SZr₂ (space group P6₃/mmc, #194) / r²SCAN / V/N: 20 Å³ per atom
AuPSr₂ (space group Fm3̄m, #225) / r²SCAN / V/N: 27 Å³ per atom
tetragonal SrTiO3 (space group I4/mcm), -1% uniaxial strain along [100] / PET-MAD-S 1.6 (machine-learned potential) / V/N: 12 Å³ per atom [expt.: unstrained SrTiO3 (I4/mcm): volume = 11.84 Å³/atom (diffraction)]
LaAuSb (space group P63mc) / r²SCAN / V/N: 27 Å³ per atom [expt.: LaAuSb (P63/mmc): volume = 26.13 Å³/atom (295 K, diffraction)]
LaMg₂Pd₂ (space group I4/mmm, #139) / HSE / V/N: 22 Å³ per atom
MgO₈S₂Sr (space group P3̄m1, #164) / r²SCAN+rVV10 / V/N: 13 Å³ per atom
InGa3N3As (space group Cm), +3% biaxial strain in the (010) plane / HISS / V/N: 15 Å³ per atom
F₃PdTl (space group Pm3̄m, #221) / LDA / V/N: 15 Å³ per atom
Al₂O₄Sr (space group Pnma, #62), at a pressure of 5 GPa / HSE / V/N: 10 Å³ per atom [expt.: Al2O4Sr (P21) at ambient pressure: volume = 13.71 Å³/atom (diffraction)]
AuIr₂Zn₃ (space group P4/mmm, #123) / optB88-vdW / V/N: 14 Å³ per atom
PtS2 (space group P63mc) / r²SCAN+D3(BJ) / V/N: 19 Å³ per atom [expt.: PtS2 (P-3m1): volume = 18.26 Å³/atom (diffraction)]
AuLiO₄Sr₂ (space group P4/mmm, #123) / GGA-PBEsol / V/N: 14 Å³ per atom